crystal  space group  case  functional  result  observed
Ga3ZnAs4  P-43m  -  r2SCAN meta-GGA  magnetization M 0.0 μB/atom  -
CaSiBr  P-3m1  -  DFT-LDA  magnetization M 0.0 μB/atom  -
CsCu5S3  Pmma  -  r²SCAN+rVV10  average volume per atom 18 Å3/atom  volume = 18.95 Å³/atom (300 K, diffraction)
Bi3Ba2K3  I4cm  temperature: 300  Boltzmann equation in PET-MAD, on a structure that the potential relaxed and DFT didn't  mean lattice thermal conductivity κL at 300 K (BTE, machine learning potential) 0.55 W/m-K; highest principal lattice thermal conductivity at 300 K from the Peierls–Boltzmann equation with a machine-learned force field 0.63 W/m-K; κL along the lowest-κ direction at 300 K (MLIP, BTE) 0.39 W/m-K; max/min LTC anisotropy at 300 K (MLIP-BTE) 1.60; mean lattice contribution to the thermal conductivity at 300 K with all elements monoisotopic (Boltzmann equation, machine-learnt potential) 0.55 W/m-K; mean ratio of phonon linewidth to phonon frequency at 300 K from the Boltzmann equation with MLIP force constants 3.9 %  -
AuCa3Na2Sb3  Amm2  -  HSE06 hybrid DFT  formation energy -0.8 eV atom⁻¹  -
Zr2CN  P4/mmm  -  DFT (PBEsol)  ρ(300 K) for 8 nm × 8 nm wire 18.9 μΩ-cm  -
Yb4Sb2S  I-42d  -  r2SCAN meta-GGA  average volume per atom 27 Å3/atom  -
CoZr4Ge  I422  -  r2SCAN meta-GGA  formation energy -0.4 eV atom⁻¹  -
NiTl2Se2  Pbam  -  r²SCAN+rVV10  formation energy -0.4 eV atom⁻¹  -
InCa3N  Pm-3m  -  r2SCAN meta-GGA  ω_log (r2SCAN) 14.3 meV; twice the first moment of the Eliashberg function α²F(ω) in r2SCAN 125 meV²  -
Ag2CaCl4  Cmmm  -  DD-r²SCANH with spin-orbit coupling  lowest direct band-to-band transition energy minus band gap in DD-r2SCANH 0.02 eV  -
Ba2Ca2Rh3H12  Fmmm  -  DFT (PBEsol)  average volume per atom 11 Å3/atom  -
Bi3AgRb  I4mm  -  r2SCAN meta-GGA  average volume per atom 34 Å3/atom  -
LuTl2SbS4  R-3m  -  r2SCAN meta-GGA  formation energy -1.0 eV atom⁻¹  -
BiTh2  I4/mmm  -  linear response in r²SCAN  e-ph coupling parameter λ from the r²SCAN meta-GGA 0.37  -
SrBaNI  R-3m  -  DD-r²SCANH with spin-orbit coupling  lowest direct band-to-band transition energy minus band gap in DD-r2SCANH 0.00 eV  -
HCl  P4/nmm  -  r²SCAN+D4  formation energy -0.6 eV atom⁻¹  -
VCd2BiO6  Cmc2_1  -  r2SCAN meta-GGA  formation energy -1.8 eV atom⁻¹  -
Ag2GeBr6  C2/m  -  r²SCAN+rVV10  computed EP at the smallest direct gap 0.01 eV; computed offset of the absorption edge above Eg 0.43 eV  -
Pb2TlSr  P4/mmm  wavelength: 532, thickness: 10  DFT (PBEsol)  minimum plasma frequency over polarization directions 6.21 eV; reflectivity R(λ = 532 nm) 79 %; quasi-static Q_LSPR (−ε1/ε2) at 532 nm 1.64; CIELAB lightness 91; CIELAB a* 0.00; CIELAB yellow-blue coordinate b* 1  -
RuTcLa  Imma  -  r2SCAN meta-GGA  average volume per atom 19 Å3/atom  -
Sn3Te2Br2  R-3m  -  r²SCAN+rVV10  formation energy -0.5 eV atom⁻¹  -
Zr4NCl6  P-3m1  -  r²SCAN+rVV10  integrated solar absorptance A_sol of an optically flat surface 64 %; quasi-static Q_LSPR (−ε1/ε2) at 633 nm 0.00; reflectivity R(λ = 633 nm) 33 %; visible light transmission (VLT) at 10 nm film thickness 37 %; reflectance contrast between polarisations at 633 nm 13 points; intermediate-to-maximum principal plasma frequency ratio 1  -
Ba2NiVS6  P-3m1  -  DFT (PBEsol)  average volume per atom 20 Å3/atom  -
TcMoP2  P-6m2  -  r2SCAN meta-GGA  average volume per atom 14 Å3/atom  -
Rb2N4OC  Fmm2  -  r²SCAN+rVV10  mass per unit volume 2.98 g/cm^3; energy relative to competing phases 75 meV per atom; cohesive energy of the solid 4.60 eV atom⁻¹  -
MgCa2TeO6  R-3  -  r2SCAN meta-GGA  static dielectric constant ε0 34  -
ScTeCl  P4_2/mmc  -  r²SCAN+rVV10  mass per unit volume 3.84 g/cm^3; energy relative to competing phases 46 meV per atom; cohesive energy of the solid 4.55 eV atom⁻¹  -
AlB2C  R-3m  -  DFT-LDA  1/α at 30.4 nm (TDDFT) 44.9 nm; 1/α at 58.4 nm (TDDFT) 9.8 nm; TD-DFT reflectivity R at λ = 30.4 nm 0.83 %; TD-DFT reflectivity R at λ = 58.4 nm 25.8 %  -
CuI  P-3m1  -  HSE06+D3  computed smallest direct band-gap energy Eg,dir 2.96 eV; mass per unit volume 6.25 g/cm^3; energy relative to competing phases 7 meV per atom  CuI (marshite, F-43m): density = 5.63 g/cm³; CuI (zincblende, F-43m): band gap = 3.1 eV
Sr3RhC3N3  P6_3/m  temperature: 300  r2SCAN meta-GGA  largest eigenvalue of κ_lat (r2SCAN, phonon BTE, T = 300 K) 2.39 W/m-K; lattice thermal conductivity along the least conductive direction at 300 K (BTE, r2SCAN) 1.40 W/m-K; κph anisotropy ratio (max/min, 300 K, r2SCAN-BTE) 1.71; directionally averaged lattice thermal conductivity κl at 300 K for a monoisotopic composition (Peierls–Boltzmann equation, r2SCAN) 1.73 W/m-K; average frequency-normalised phonon broadening at 300 K at the r2SCAN level 4.8 %; proportion of the phonon thermal conductivity due to interband tunnelling at 300 K in r2SCAN 14 %  -
In2GeAs2  Imm2  -  r2SCAN meta-GGA  average volume per atom 27 Å3/atom  -